Relaxed structures from a DFT study of interstitial Co in ZnTe (F-43m)

They can include metastable forms and reference structures, such as a clean host or a free molecule. Learned potentials proposed many of the starting structures, and made any amorphous part.

A periodic cell (CoTe27Zn27, charge -3), relaxed in HSE06 with forces of up to 0.14 eV/Å left:
55
Lattice="9.1221 0 -9.1221 0 9.1221 -9.1221 9.1221 9.1221 0" pbc="T T T"
Te 13.931 13.533 -16.953
Te 10.68 10.687 -16.709
Te 16.738 16.741 -16.74
Zn 12.507 14.876 -15.184
Zn 15.169 18.214 -15.172
Zn 9.213 12.25 -15.127
Zn 14.269 13.023 -14.269
Te 16.951 13.5 -13.94
Te 10.659 7.596 -13.706
Te 13.732 10.441 -13.715
Te 7.64 10.621 -13.71
Te 10.539 13.83 -13.556
Te 13.633 16.803 -13.626
Co 12.928 14.289 -12.92
Zn 15.195 14.866 -12.496
Zn 12.28 12.115 -12.271
Zn 6.104 12.13 -12.172
Zn 9.102 9.072 -12.125
Te 7.547 7.407 -10.809
Te 10.668 4.528 -10.668
Te 13.698 7.6 -10.667
Te 10.693 10.615 -10.701
Te 16.719 10.681 -10.678
Te 4.618 10.58 -10.642
Te 7.628 13.638 -10.649
Te 10.617 16.763 -10.624
Te 13.562 13.817 -10.529
Zn 6.272 9.064 -9.192
Zn 3.109 12.153 -9.171
Zn 15.14 12.24 -9.207
Zn 9.128 0.073 -9.119
Zn 9.146 6.129 -9.147
Zn 12.119 9.076 -9.106
Zn 9.118 12.033 -9.124
Zn 2.991 6.145 -9.028
Te 7.631 4.531 -7.629
Te 10.801 7.413 -7.551
Te 4.617 7.63 -7.639
Te 7.59 10.616 -7.587
Te 13.704 10.62 -7.646
Te 10.64 13.636 -7.636
Zn 9.194 9.064 -6.267
Zn 0.075 6.088 -6.142
Zn 6.114 6.084 -6.12
Zn 3.071 9.089 -6.121
Zn 12.17 12.133 -6.112
Te 4.587 4.533 -4.593
Te 7.633 7.626 -4.624
Te 10.648 10.581 -4.621
Zn 3.062 6.07 -3.065
Zn 6.134 9.078 -3.063
Zn 9.184 12.148 -3.107
Zn 3.036 0.046 -3.036
Zn 9.021 6.146 -2.996
Zn 6.144 6.1 -0.089

A periodic cell (CoTe27Zn27, charge -1, net moment 2 μB), relaxed in HSE06 with forces of up to 0.15 eV/Å left:
55
Lattice="9.1221 0 -9.1221 0 9.1221 -9.1221 9.1221 9.1221 0" pbc="T T T"
Te 13.821 13.59 -16.859
Te 10.695 10.619 -16.755
Te 16.776 16.691 -16.775
Zn 12.365 15.088 -15.268
Zn 14.223 13.104 -14.229
Te 16.865 13.55 -13.855
Te 10.668 7.559 -13.718
Te 13.715 10.51 -13.709
Te 7.657 10.62 -13.702
Te 13.71 16.876 -13.721
Te 10.546 13.665 -13.627
Co 12.843 14.485 -12.841
Zn 15.26 15.041 -12.394
Zn 9.129 9.043 -12.166
Zn 12.214 12.013 -12.198
Zn 6.11 12.145 -12.178
Te 10.667 4.521 -10.671
Te 7.558 7.49 -10.736
Te 13.712 7.559 -10.671
Te 16.757 10.617 -10.695
Te 7.646 13.628 -10.653
Te 10.679 16.709 -10.674
Te 4.626 10.602 -10.645
Te 10.638 10.562 -10.646
Te 13.627 13.649 -10.531
Zn 9.162 6.104 -9.177
Zn 3.095 12.153 -9.169
Zn 6.132 15.176 -9.189
Zn 6.161 2.998 -9.137
Zn 3.03 6.104 -9.057
Zn 6.248 9.132 -9.127
Zn 12.166 9.052 -9.133
Zn 9.099 12.034 -9.092
Te 13.706 10.615 -7.656
Te 7.641 4.555 -7.634
Te 10.706 7.509 -7.581
Te 4.619 7.607 -7.64
Te 10.659 13.625 -7.646
Te 7.531 10.707 -7.531
Zn 6.185 0.036 -6.177
Zn 9.123 9.142 -6.235
Zn 9.149 3.002 -6.149
Zn 6.102 6.08 -6.099
Zn 3.07 9.072 -6.105
Zn 12.185 12.141 -6.108
Zn 9.19 15.169 -6.132
Te 4.595 4.525 -4.595
Te 7.641 7.603 -4.616
Te 10.654 10.599 -4.623
Zn 3.066 6.048 -3.069
Zn 6.11 9.067 -3.066
Zn 9.174 12.147 -3.098
Zn 3.052 0.068 -3.044
Zn 9.061 6.108 -3.022
Zn 0.035 0.005 -0.031

A periodic cell (CoTe27Zn27, charge +2, net moment 3 μB), relaxed in DD-RSH-CAM:
55
Lattice="9.1221 0 -9.1221 0 9.1221 -9.1221 9.1221 9.1221 0" pbc="T T T"
Te 16.741 16.618 -16.771
Te 10.787 10.683 -16.74
Te 13.734 13.68 -16.717
Co 8.542 9.745 -15.843
Te 10.63 7.653 -13.751
Te 13.75 10.657 -13.68
Te 16.761 13.662 -13.688
Te 7.629 10.669 -13.597
Te 10.761 13.731 -13.611
Te 13.697 16.658 -13.635
Zn 6.159 6.057 -12.145
Zn 9.202 9.097 -12.085
Zn 12.245 12.141 -12.133
Te 10.639 4.595 -10.708
Te 13.675 7.625 -10.708
Te 4.603 10.627 -10.656
Te 7.664 13.678 -10.65
Te 10.749 16.667 -10.684
Te 7.64 7.595 -10.635
Te 16.764 10.629 -10.646
Te 10.696 10.653 -10.632
Te 13.749 13.671 -10.628
Zn 6.128 3.041 -9.129
Zn 3.114 6.062 -9.099
Zn 9.164 6.091 -9.12
Zn 6.144 9.133 -9.116
Zn 12.191 9.114 -9.123
Zn 9.164 12.147 -9.11
Te 7.644 4.553 -7.609
Te 4.621 7.601 -7.619
Te 10.676 7.6 -7.618
Te 7.651 10.634 -7.61
Te 13.733 10.626 -7.62
Te 10.697 13.66 -7.622
Zn 0.075 5.995 -6.065
Zn 6.136 6.097 -6.095
Zn 12.192 6.105 -6.122
Zn 3.173 9.101 -6.052
Zn 9.162 9.117 -6.097
Zn 6.15 12.146 -6.097
Zn 12.194 12.133 -6.101
Zn 9.23 3.263 -6.009
Zn 15.059 9.066 -6.02
Te 4.553 4.595 -4.623
Te 7.642 7.602 -4.581
Te 10.673 10.633 -4.586
Zn 3.068 0.029 -3.074
Zn 3.038 6.111 -3.101
Zn 9.135 6.113 -3.06
Zn 6.139 9.117 -3.064
Zn 9.16 12.137 -3.068
Zn 5.971 3.2 -2.975
Zn 3.167 3.203 -0.167
Zn 5.981 6.015 -0.159
Zn 9.259 9.089 -0.199

A periodic cell (CoTe27Zn27, charge +1, net moment 2 μB), relaxed in DD-RSH-CAM:
55
Lattice="9.1221 0 -9.1221 0 9.1221 -9.1221 9.1221 9.1221 0" pbc="T T T"
Te 10.638 10.631 -16.731
Te 13.679 13.677 -16.705
Te 16.724 16.719 -16.727
Te 10.645 7.592 -13.684
Te 7.599 10.642 -13.684
Te 13.682 10.658 -13.684
Te 10.664 13.678 -13.688
Co 13.677 13.702 -13.669
Te 16.702 13.679 -13.68
Te 13.683 16.702 -13.683
Zn 9.125 9.125 -12.192
Zn 6.152 6.156 -12.094
Zn 12.097 12.098 -12.094
Te 13.687 13.679 -10.662
Te 10.646 4.556 -10.649
Te 7.639 7.632 -10.605
Te 13.683 7.592 -10.648
Te 4.562 10.642 -10.649
Te 10.616 10.607 -10.616
Te 16.727 10.632 -10.64
Te 7.599 13.678 -10.647
Te 10.641 16.72 -10.642
Zn 6.098 3.027 -9.12
Zn 9.124 6.049 -9.121
Zn 3.028 6.095 -9.12
Zn 6.051 9.125 -9.12
Zn 12.194 9.124 -9.123
Zn 9.123 12.189 -9.122
Zn 9.122 18.239 -9.123
Te 7.598 4.555 -7.598
Te 4.561 7.592 -7.598
Te 10.608 7.629 -7.638
Te 7.627 10.608 -7.629
Te 13.683 10.642 -7.598
Te 10.644 13.678 -7.599
Zn 12.098 6.155 -6.15
Zn 6.098 0.005 -6.096
Zn 3.045 3.048 -6.078
Zn 9.124 3.027 -6.097
Zn 0 6.094 -6.093
Zn 6.078 6.079 -6.076
Zn 3.028 9.121 -6.094
Zn 9.121 9.124 -6.053
Zn 6.148 12.1 -6.148
Te 4.561 4.556 -4.562
Te 7.599 7.592 -4.562
Te 10.646 10.643 -4.563
Zn 3.027 0.005 -3.027
Zn 0.001 3.027 -3.027
Zn 6.08 3.048 -3.045
Zn 3.046 6.079 -3.046
Zn 9.123 6.094 -3.029
Zn 6.094 9.121 -3.029
Zn 3.027 3.027 -0.003
Zn 6.094 6.093 -0.002

A periodic cell (CoTe27Zn27, charge -1), relaxed in DD-RSH-CAM with forces of up to 0.15 eV/Å left:
55
Lattice="9.1221 0 -9.1221 0 9.1221 -9.1221 9.1221 9.1221 0" pbc="T T T"
Te 10.706 10.583 -16.775
Te 13.794 13.603 -16.822
Te 16.797 16.665 -16.793
Zn 6.193 9.111 -15.301
Zn 9.124 12.059 -15.296
Zn 12.271 15.112 -15.305
Zn 14.185 13.174 -14.187
Te 16.834 13.566 -13.83
Te 10.668 7.559 -13.709
Te 13.726 10.543 -13.713
Te 7.643 10.589 -13.699
Te 10.534 13.641 -13.717
Te 13.706 16.841 -13.74
Co 12.754 14.59 -12.758
Zn 15.274 15.055 -12.316
Zn 9.155 9.059 -12.151
Zn 6.109 12.137 -12.181
Zn 12.244 12.095 -12.214
Te 10.663 4.524 -10.668
Te 7.567 7.531 -10.712
Te 13.706 7.559 -10.668
Te 10.653 10.617 -10.662
Te 16.783 10.577 -10.704
Te 7.648 13.629 -10.662
Te 10.731 16.648 -10.722
Te 4.621 10.606 -10.64
Te 13.723 13.621 -10.508
Zn 9.155 6.101 -9.182
Zn 12.158 9.076 -9.161
Zn 3.092 12.157 -9.161
Zn 6.119 15.163 -9.186
Zn 9.196 18.194 -9.188
Zn 6.189 2.928 -9.109
Zn 3.086 6.068 -9.068
Zn 6.251 9.166 -9.093
Zn 9.085 12.035 -9.079
Te 7.651 4.537 -7.642
Te 4.629 7.609 -7.634
Te 10.669 7.561 -7.607
Te 13.708 10.583 -7.634
Te 10.669 13.627 -7.649
Te 7.486 10.775 -7.489
Zn 9.085 9.178 -6.237
Zn 6.11 6.063 -6.109
Zn 3.085 9.073 -6.088
Zn 12.187 12.135 -6.108
Zn 9.193 15.157 -6.119
Te 4.596 4.523 -4.596
Te 7.639 7.602 -4.625
Te 10.647 10.604 -4.619
Zn 3.075 0.069 -3.071
Zn 3.067 6.044 -3.068
Zn 9.075 6.072 -3.072
Zn 6.098 9.062 -3.078
Zn 9.164 12.151 -3.094

A periodic cell (CoTe27Zn27, charge -1, net moment 2 μB), relaxed in DD-RSH-CAM:
55
Lattice="9.1221 0 -9.1221 0 9.1221 -9.1221 9.1221 9.1221 0" pbc="T T T"
Te 10.717 10.619 -16.767
Te 13.826 13.608 -16.846
Te 16.806 16.709 -16.786
Zn 12.379 15.125 -15.265
Zn 14.244 13.114 -14.232
Te 16.904 13.521 -13.902
Te 13.743 16.931 -13.773
Te 10.685 7.578 -13.707
Te 7.682 10.64 -13.699
Te 13.694 10.562 -13.674
Te 10.554 13.634 -13.626
Co 12.808 14.551 -12.795
Zn 15.227 14.98 -12.483
Zn 9.089 9.005 -12.161
Zn 6.109 12.138 -12.175
Zn 12.14 11.956 -12.108
Te 7.502 7.44 -10.774
Te 10.675 4.537 -10.669
Te 13.713 7.576 -10.672
Te 16.784 10.623 -10.694
Te 10.711 16.681 -10.7
Te 10.567 10.512 -10.593
Te 4.621 10.598 -10.645
Te 7.636 13.633 -10.643
Te 13.616 13.603 -10.511
Zn 9.144 6.12 -9.199
Zn 0.083 9.108 -9.186
Zn 3.106 12.167 -9.169
Zn 6.186 3.006 -9.134
Zn 12.163 9.039 -9.111
Zn 6.249 9.11 -9.142
Zn 9.056 12.039 -9.051
Zn 3.034 6.074 -9.044
Te 13.714 10.622 -7.671
Te 7.65 4.567 -7.63
Te 10.684 7.505 -7.576
Te 4.615 7.6 -7.64
Te 10.651 13.62 -7.635
Te 7.469 10.702 -7.507
Zn 6.225 0.081 -6.2
Zn 9.17 3.006 -6.168
Zn 9.104 9.15 -6.238
Zn 0.086 6.073 -6.127
Zn 6.101 6.078 -6.095
Zn 3.087 9.09 -6.102
Zn 12.189 12.126 -6.112
Te 4.596 4.517 -4.597
Te 7.638 7.605 -4.606
Te 10.65 10.591 -4.625
Zn 3.07 0.067 -3.071
Zn 0.068 3.035 -3.097
Zn 3.08 6.047 -3.072
Zn 6.119 9.092 -3.058
Zn 9.055 6.084 -3.03
Zn 6.136 6.081 -0.057

A periodic cell (CoTe27Zn27, charge -2, net moment 1 μB), relaxed in DD-RSH-CAM with forces of up to 0.14 eV/Å left:
55
Lattice="9.1221 0 -9.1221 0 9.1221 -9.1221 9.1221 9.1221 0" pbc="T T T"
Te 13.881 13.561 -16.892
Te 16.789 16.696 -16.784
Te 10.705 10.642 -16.745
Zn 15.278 18.238 -15.281
Zn 9.13 12.121 -15.241
Zn 12.372 14.973 -15.235
Zn 14.238 13.142 -14.229
Te 16.909 13.513 -13.928
Te 10.673 7.581 -13.71
Te 13.718 10.543 -13.705
Te 7.64 10.595 -13.705
Te 13.692 16.889 -13.737
Te 10.447 13.683 -13.622
Co 12.83 14.529 -12.783
Zn 15.282 14.98 -12.401
Zn 6.104 12.124 -12.178
Zn 12.23 12.131 -12.231
Zn 9.136 9.064 -12.139
Te 7.571 7.475 -10.756
Te 10.672 4.526 -10.675
Te 13.703 7.582 -10.673
Te 10.66 10.608 -10.664
Te 16.764 10.629 -10.7
Te 7.629 13.625 -10.651
Te 10.67 16.701 -10.678
Te 4.614 10.581 -10.646
Te 13.642 13.646 -10.437
Zn 9.162 6.115 -9.171
Zn 3.113 12.16 -9.173
Zn 6.267 9.115 -9.144
Zn 12.129 9.059 -9.133
Zn 9.094 12.031 -9.088
Zn 15.252 12.086 -9.119
Zn 3.028 6.101 -9.048
Te 7.636 4.539 -7.644
Te 10.739 7.468 -7.567
Te 4.618 7.621 -7.639
Te 13.698 10.583 -7.64
Te 10.662 13.625 -7.642
Te 7.524 10.693 -7.525
Zn 9.147 9.125 -6.261
Zn 0.088 6.063 -6.134
Zn 6.106 6.073 -6.115
Zn 3.087 9.093 -6.097
Zn 12.183 12.127 -6.107
Te 4.596 4.524 -4.596
Te 7.622 7.63 -4.63
Te 10.65 10.589 -4.615
Zn 3.058 0.047 -3.064
Zn 3.07 6.054 -3.072
Zn 6.101 9.09 -3.074
Zn 9.175 12.16 -3.113
Zn 9.009 6.121 -3.024
Zn 6.13 6.074 -0.081
Zn 0.052 0.019 -0.033

A periodic cell (CoTe27Zn27, charge -3), relaxed in DD-RSH-CAM with forces of up to 0.14 eV/Å left:
55
Lattice="9.1221 0 -9.1221 0 9.1221 -9.1221 9.1221 9.1221 0" pbc="T T T"
Te 14.005 13.488 -16.974
Te 10.689 10.71 -16.7
Te 16.75 16.748 -16.75
Zn 12.496 14.846 -15.23
Zn 15.19 18.231 -15.196
Zn 9.197 12.245 -15.124
Zn 14.246 13.049 -14.253
Te 16.976 13.441 -14.017
Te 10.669 7.594 -13.712
Te 13.766 10.454 -13.745
Te 7.639 10.623 -13.709
Te 13.671 16.814 -13.662
Te 10.482 13.835 -13.526
Co 12.891 14.36 -12.887
Zn 15.242 14.829 -12.501
Zn 12.289 12.108 -12.284
Zn 6.093 12.122 -12.17
Zn 9.105 9.066 -12.13
Te 7.547 7.407 -10.813
Te 10.678 4.521 -10.673
Te 13.703 7.598 -10.675
Te 4.603 10.559 -10.656
Te 10.679 10.613 -10.688
Te 16.714 10.701 -10.684
Te 7.62 13.63 -10.654
Te 10.592 16.786 -10.6
Te 13.546 13.818 -10.477
Zn 9.152 6.126 -9.155
Zn 6.27 9.065 -9.19
Zn 3.127 12.158 -9.173
Zn 15.139 12.231 -9.19
Zn 9.115 0.111 -9.101
Zn 12.123 9.071 -9.111
Zn 9.106 12.037 -9.109
Zn 2.958 6.165 -9.005
Te 7.628 4.533 -7.626
Te 10.803 7.415 -7.552
Te 4.61 7.629 -7.63
Te 7.579 10.613 -7.578
Te 13.704 10.621 -7.645
Te 10.649 13.632 -7.631
Zn 9.191 9.069 -6.264
Zn 0.081 6.092 -6.147
Zn 6.105 6.079 -6.114
Zn 3.066 9.098 -6.122
Zn 12.169 12.126 -6.103
Te 4.586 4.528 -4.591
Te 7.62 7.626 -4.62
Te 10.666 10.56 -4.608
Zn 3.065 6.063 -3.068
Zn 6.137 9.085 -3.055
Zn 9.189 12.15 -3.121
Zn 3.041 0.006 -3.043
Zn 8.986 6.171 -2.96
Zn 6.153 6.107 -0.096

A periodic cell (CoTe27Zn27, charge -3), relaxed in DD-RSH-CAM with forces of up to 0.12 eV/Å left:
55
Lattice="9.1221 0 -9.1221 0 9.1221 -9.1221 9.1221 9.1221 0" pbc="T T T"
Te 13.946 13.511 -16.902
Te 10.699 10.692 -16.75
Te 16.796 16.754 -16.789
Zn 12.4 14.928 -15.265
Zn 15.286 18.241 -15.287
Zn 14.181 13.09 -14.196
Te 16.899 13.462 -13.974
Te 13.752 16.855 -13.751
Te 10.658 7.597 -13.715
Te 13.727 10.482 -13.707
Te 7.627 10.61 -13.693
Te 10.388 13.743 -13.651
Co 12.777 14.55 -12.776
Zn 15.275 14.899 -12.42
Zn 6.092 12.121 -12.159
Zn 12.242 12.134 -12.247
Zn 12.208 18.164 -12.202
Zn 9.12 9.078 -12.133
Te 7.565 7.435 -10.791
Te 10.685 4.532 -10.686
Te 13.711 7.601 -10.659
Te 4.602 10.544 -10.667
Te 10.668 10.621 -10.675
Te 16.765 10.688 -10.685
Te 10.685 16.684 -10.681
Te 7.615 13.631 -10.634
Te 13.651 13.724 -10.398
Zn 9.167 6.117 -9.175
Zn 6.261 9.079 -9.178
Zn 3.135 12.156 -9.189
Zn 6.118 3.007 -9.108
Zn 12.131 9.083 -9.121
Zn 9.093 12.034 -9.091
Zn 3.005 6.116 -9.023
Te 7.631 4.585 -7.636
Te 10.772 7.448 -7.575
Te 4.605 7.639 -7.635
Te 13.692 10.61 -7.628
Te 10.635 13.632 -7.619
Te 7.548 10.633 -7.549
Zn 9.176 9.087 -6.25
Zn 9.105 3.014 -6.115
Zn 0.041 6.088 -6.131
Zn 6.097 6.105 -6.101
Zn 3.059 9.116 -6.123
Zn 12.161 12.124 -6.093
Te 4.588 4.533 -4.589
Te 7.628 7.638 -4.607
Te 10.676 10.544 -4.598
Zn 3.075 6.085 -3.072
Zn 9.193 12.154 -3.133
Zn 9.012 6.127 -2.995
Zn 6.138 9.112 -3.043
Zn 0.073 0.029 -0.06
Zn 6.141 6.102 -0.047

A periodic cell (CoTe27Zn27, charge -1, net moment 2 μB), relaxed in DD-RSH-CAM with forces of up to 0.11 eV/Å left:
55
Lattice="9.1221 0 -9.1221 0 9.1221 -9.1221 9.1221 9.1221 0" pbc="T T T"
Te 13.836 13.592 -16.863
Te 10.705 10.613 -16.772
Te 16.794 16.697 -16.79
Zn 12.375 15.083 -15.275
Zn 14.235 13.126 -14.237
Te 16.879 13.542 -13.878
Te 13.741 16.91 -13.757
Te 10.675 7.571 -13.712
Te 7.665 10.622 -13.697
Te 13.697 10.556 -13.688
Te 10.534 13.63 -13.647
Co 12.791 14.558 -12.787
Zn 15.263 15.019 -12.419
Zn 9.116 9.026 -12.161
Zn 6.107 12.141 -12.175
Zn 12.16 11.991 -12.141
Te 10.671 4.53 -10.673
Te 7.539 7.474 -10.742
Te 13.71 7.572 -10.676
Te 16.778 10.612 -10.702
Te 7.645 13.629 -10.651
Te 10.712 16.677 -10.706
Te 10.591 10.541 -10.602
Te 4.625 10.598 -10.64
Te 13.644 13.615 -10.511
Zn 9.162 6.11 -9.185
Zn 3.099 12.159 -9.171
Zn 9.19 18.225 -9.185
Zn 6.179 2.98 -9.127
Zn 3.05 6.084 -9.052
Zn 12.162 9.04 -9.124
Zn 6.253 9.13 -9.12
Zn 9.06 12.034 -9.053
Te 13.702 10.616 -7.663
Te 7.643 4.562 -7.637
Te 10.7 7.504 -7.571
Te 4.618 7.612 -7.634
Te 10.657 13.626 -7.644
Te 7.483 10.715 -7.49
Zn 6.204 0.059 -6.196
Zn 9.139 2.984 -6.17
Zn 9.11 9.147 -6.238
Zn 0.078 6.064 -6.133
Zn 6.1 6.08 -6.097
Zn 3.079 9.09 -6.099
Zn 12.182 12.137 -6.106
Te 4.595 4.522 -4.594
Te 7.636 7.609 -4.613
Te 10.651 10.594 -4.62
Zn 3.076 0.067 -3.067
Zn 3.072 6.049 -3.072
Zn 6.108 9.086 -3.071
Zn 9.181 12.153 -3.1
Zn 9.061 6.086 -3.042
Zn 6.136 6.071 -0.073

A periodic cell (CoTe27Zn27, net moment 3 μB), relaxed in DD-RSH-CAM with forces of up to 0.13 eV/Å left:
55
Lattice="9.1221 0 -9.1221 0 9.1221 -9.1221 9.1221 9.1221 0" pbc="T T T"
Te 13.7 13.68 -16.758
Te 10.647 10.642 -16.723
Te 16.727 16.723 -16.728
Te 10.643 7.603 -13.681
Te 7.607 10.642 -13.684
Te 13.683 10.625 -13.681
Te 10.622 13.675 -13.664
Co 13.666 13.684 -13.655
Te 16.755 13.674 -13.705
Te 13.68 16.763 -13.688
Zn 9.109 9.114 -12.164
Zn 15.201 15.199 -12.169
Zn 12.133 12.125 -12.126
Te 7.602 13.677 -10.651
Te 10.64 4.563 -10.642
Te 7.596 7.586 -10.647
Te 13.679 7.603 -10.644
Te 4.562 10.638 -10.64
Te 10.612 10.606 -10.615
Te 16.722 10.643 -10.648
Te 13.662 13.673 -10.612
Te 10.641 16.725 -10.641
Zn 9.123 0.009 -9.123
Zn 6.089 3.039 -9.114
Zn 3.028 6.096 -9.102
Zn 9.122 6.087 -9.123
Zn 6.085 9.119 -9.132
Zn 12.164 9.116 -9.109
Zn 9.12 12.17 -9.118
Te 7.605 4.562 -7.603
Te 4.566 7.604 -7.604
Te 10.64 7.591 -7.601
Te 7.621 10.615 -7.621
Te 13.684 10.64 -7.606
Te 10.648 13.676 -7.599
Zn 6.095 0.022 -6.093
Zn 3.047 3.043 -6.077
Zn 9.121 3.041 -6.086
Zn 0.022 6.093 -6.095
Zn 6.082 6.085 -6.081
Zn 12.168 6.081 -6.086
Zn 3.037 9.117 -6.087
Zn 9.132 9.12 -6.082
Zn 6.099 12.145 -6.105
Te 4.562 4.559 -4.563
Te 7.604 7.6 -4.566
Te 10.641 10.64 -4.564
Zn 3.031 0.022 -3.032
Zn 0.01 3.04 -3.04
Zn 6.079 3.043 -3.044
Zn 3.043 6.084 -3.042
Zn 9.108 6.094 -3.03
Zn 6.09 9.114 -3.036
Zn 3.038 3.04 -0.01
Zn 6.098 6.096 -0.024

A periodic cell (CoTe27Zn27, net moment 3 μB), relaxed in HSE06:
55
Lattice="9.1221 0 -9.1221 0 9.1221 -9.1221 9.1221 9.1221 0" pbc="T T T"
Te 13.7 13.68 -16.758
Te 10.647 10.642 -16.723
Te 16.727 16.723 -16.728
Te 10.643 7.603 -13.681
Te 7.607 10.642 -13.684
Te 13.683 10.625 -13.681
Te 10.622 13.675 -13.664
Co 13.666 13.684 -13.655
Te 16.755 13.674 -13.705
Te 13.68 16.763 -13.688
Zn 9.109 9.114 -12.164
Zn 15.201 15.199 -12.169
Zn 12.133 12.125 -12.126
Te 7.602 13.677 -10.651
Te 10.64 4.563 -10.642
Te 7.596 7.586 -10.647
Te 13.679 7.603 -10.644
Te 4.562 10.638 -10.64
Te 10.612 10.606 -10.615
Te 16.722 10.643 -10.648
Te 13.662 13.673 -10.612
Te 10.641 16.725 -10.641
Zn 9.123 0.009 -9.123
Zn 6.089 3.039 -9.114
Zn 3.028 6.096 -9.102
Zn 9.122 6.087 -9.123
Zn 6.085 9.119 -9.132
Zn 12.164 9.116 -9.109
Zn 9.12 12.17 -9.118
Te 7.605 4.562 -7.603
Te 4.566 7.604 -7.604
Te 10.64 7.591 -7.601
Te 7.621 10.615 -7.621
Te 13.684 10.64 -7.606
Te 10.648 13.676 -7.599
Zn 6.095 0.022 -6.093
Zn 3.047 3.043 -6.077
Zn 9.121 3.041 -6.086
Zn 0.022 6.093 -6.095
Zn 6.082 6.085 -6.081
Zn 12.168 6.081 -6.086
Zn 3.037 9.117 -6.087
Zn 9.132 9.12 -6.082
Zn 6.099 12.145 -6.105
Te 4.562 4.559 -4.563
Te 7.604 7.6 -4.566
Te 10.641 10.64 -4.564
Zn 3.031 0.022 -3.032
Zn 0.01 3.04 -3.04
Zn 6.079 3.043 -3.044
Zn 3.043 6.084 -3.042
Zn 9.108 6.094 -3.03
Zn 6.09 9.114 -3.036
Zn 3.038 3.04 -0.01
Zn 6.098 6.096 -0.024

A periodic cell (CoTe27Zn27, net moment 1 μB), relaxed in DD-RSH-CAM with forces of up to 0.15 eV/Å left:
55
Lattice="9.1221 0 -9.1221 0 9.1221 -9.1221 9.1221 9.1221 0" pbc="T T T"
Te 13.65 13.641 -16.772
Te 16.735 16.73 -16.767
Te 10.58 10.643 -16.62
Zn 12.141 9.139 -15.169
Zn 15.174 12.181 -15.205
Zn 18.221 15.218 -15.215
Zn 9.09 12.184 -15.137
Te 13.739 16.645 -13.766
Te 10.617 7.605 -13.692
Te 7.594 10.619 -13.68
Te 13.675 10.652 -13.672
Te 10.631 13.703 -13.657
Te 16.74 13.655 -13.694
Zn 12.246 18.137 -12.275
Zn 12.152 6.158 -12.154
Zn 6.136 12.176 -12.183
Zn 12.148 12.167 -12.156
Zn 15.211 15.163 -12.167
Zn 9.094 3.042 -12.114
Zn 9.114 9.117 -12.148
Zn 15.191 9.151 -12.14
Zn 9.131 15.239 -12.133
Te 4.681 10.596 -10.69
Te 10.662 16.788 -10.66
Te 10.568 4.767 -10.622
Te 7.56 7.598 -10.645
Te 13.686 7.622 -10.627
Te 10.627 10.638 -10.638
Te 16.685 10.666 -10.619
Te 7.606 13.702 -10.638
Te 13.658 13.692 -10.639
Zn 9.151 0.074 -9.144
Zn 12.035 3.005 -9.056
Zn 15.184 6.081 -9.118
Zn 6.074 9.065 -9.067
Zn 12.138 9.123 -9.116
Zn 9.11 12.166 -9.124
Zn 15.163 12.172 -9.115
Zn 12.133 15.226 -9.137
Zn 9.006 6.142 -9.035
Te 7.547 4.544 -7.556
Te 4.515 7.59 -7.571
Te 10.623 7.602 -7.578
Te 7.575 10.646 -7.603
Te 13.67 10.633 -7.607
Te 10.623 13.695 -7.616
Zn 12.147 6.038 -6.114
Zn 9.027 9.068 -6.097
Zn 15.224 9.124 -6.119
Zn 12.164 12.18 -6.128
Zn 6.014 6.056 -6.041
Te 10.647 10.601 -4.662
Te 4.503 4.531 -4.512
Te 7.551 7.579 -4.534
Co 2.321 2.312 -2.258

A periodic cell (CoTe27Zn27, charge +1, net moment 2 μB), relaxed in DD-RSH-CAM:
55
Lattice="9.1221 0 -9.1221 0 9.1221 -9.1221 9.1221 9.1221 0" pbc="T T T"
Te 10.624 10.64 -16.72
Te 13.688 13.675 -16.731
Te 16.722 16.741 -16.726
Zn 9.191 12.237 -15.133
Zn 15.136 18.185 -15.135
Te 10.645 7.596 -13.684
Te 7.606 10.64 -13.701
Te 13.689 10.636 -13.693
Te 16.727 13.674 -13.692
Te 13.653 16.689 -13.655
Te 10.68 13.716 -13.645
Zn 9.132 3.054 -12.164
Zn 6.117 6.084 -12.165
Zn 9.137 9.109 -12.16
Zn 12.165 12.127 -12.163
Te 10.643 4.561 -10.651
Te 13.677 7.596 -10.652
Te 13.646 13.714 -10.681
Te 10.672 16.688 -10.674
Te 7.603 7.603 -10.638
Te 4.565 10.643 -10.639
Te 10.635 10.638 -10.638
Te 16.718 10.638 -10.626
Te 7.598 13.675 -10.639
Zn 15.137 12.234 -9.187
Zn 9.19 18.184 -9.188
Zn 12.161 3.058 -9.137
Zn 3.04 6.085 -9.089
Zn 9.136 6.083 -9.138
Zn 15.188 6.087 -9.139
Zn 6.085 9.131 -9.118
Zn 12.161 9.11 -9.138
Zn 9.117 12.163 -9.117
Co 7.614 1.519 -7.587
Te 7.602 4.54 -7.603
Te 4.567 7.604 -7.602
Te 10.634 7.604 -7.608
Te 7.601 10.64 -7.604
Te 13.7 10.638 -7.609
Te 10.636 13.675 -7.601
Zn 3.04 3.055 -6.072
Zn 0.013 6.084 -6.07
Zn 6.068 6.085 -6.07
Zn 12.164 6.086 -6.119
Zn 3.043 9.11 -6.069
Zn 9.118 9.131 -6.087
Zn 6.086 12.163 -6.088
Te 4.557 4.56 -4.564
Te 7.597 7.605 -4.571
Te 10.635 10.644 -4.57
Zn 3.04 0.037 -3.042
Zn 6.066 3.059 -3.041
Zn 3.04 6.082 -3.046
Zn 9.086 6.087 -3.041
Zn 6.068 9.112 -3.044
